Simulation summary

formula & symmetry & case & theory & remark & result & measured \\
\hline
YSc2N3 & P-3m1 & (10-10) surface, 11.3 Å film & DFT (PBE) & doubtful: it includes the strain energy of another functional's geometry & surface energy per unit area 3.0 J/m² & - \\
ordered CuI0.25Cl0.75 & #215 & - & DFT (PBEsol) & - & speed of sound (longitudinal, polycrystalline) 3.859 km/s; isotropic aggregate V_S 1.595 km/s; Debye temperature derived from elastic moduli 196.8 K & - \\
RuPdGe2(100) slab & #4 & 9.7 Å thick film & DFT (PBE) & doubtful: it includes the strain energy of another functional's geometry & surface energy per unit area 0.8 J/m² & - \\
M-type YTaO4 & - & - & DFT (PBE) & - & lattice parameter along the a axis 7.029 Å; unit cell dimension b 11.07 Å; lattice parameter c 5.095 Å; conventional-cell β 130.6 deg & b = 10.922 Å (powder X-ray diffraction, on the paper's own axes) \\
SiGe3N4O2 & P1 & - & DFT (PBEsol) & doubtful & hole effective mass m_h* harmonically averaged over directions 2.499 m_0 & - \\
Mo2WSn6 & #21 & - & PET-OMAD-S (machine-learned potential) & - & ΔH_f 0.2 eV per atom & - \\
baddeleyite (ZrO2) & - & neutral missing O atom (v_O) (3-fold site), Zr-rich environment, 24 atoms per supercell & BLYP & - & formation energy 0.8 eV & - \\
GaSbSe2Te & #160 & isolated sheet, 1L & MACE-MPA-0+D3(BJ) (machine-learned potential) & - & ΔH_f -0.2 eV per atom & - \\
NbMoS4 & #187 & neutral missing Mo atom (v_Mo), 24-atom cell, μ_i = μ_i(pure element) & DFT-LDA & doubtful: it includes the strain energy of another functional's geometry & formation energy 6.9 eV & - \\
SnPbO2 & #129 & isolated sheet, 3L & DFT-LDA & doubtful & electron affinity (EA) 2.8 eV & - \\
Cd3Hg2S4Se & R3m & In substituting for Hg (next to 4 S), 25% In & DFT (PBE) & - & lattice parameter along the a axis 4.280 Å; average bond length at the dopant site (4 nearest neighbors) 2.618 Å; ΔV_atom/V_atom 1.459 % & - \\
rutile TiO2 & P42/mnm & - & DFT-LDA & - & ΔH_f -3.4 eV per atom & formation enthalpy -944 kJ/mol, or -3.261 eV/atom (rutile, 298 K) \\
ordered Sn0.5Ge1.5SiN4 & #6 & neutral missing N atom (v_N) (site 8 of 8), 28-atom cell, μ_i = μ_i(pure element) & DFT (PBE) & - & formation energy 1.6 eV & - \\
Sn3PtSe8 & #10 & Sb on the Sn site (Sb_Sn) (site 3 of 3), 1 out of 6 & PET-OMat-S (machine-learned potential) & doubtful: it includes the strain energy of another functional's geometry & ΔE_sub 0.6 eV & - \\
Mo2WS6 & #8 & - & PBE+D3(BJ) & - & calculated density 6.080 g/cm³; average nearest-neighbor distance ⟨d_NN⟩ 2.401 Å; lattice parameter along the a axis 5.464 Å; unit cell dimension b 9.465 Å; lattice parameter c 6.271 Å; conventional-cell β 106.9 deg & - \\
IrPt & #59 & Cu on the Pt site (Cu_Pt), 1 out of 16 & DFT (PBEsol) & - & ΔE_sub -0.1 eV & - \\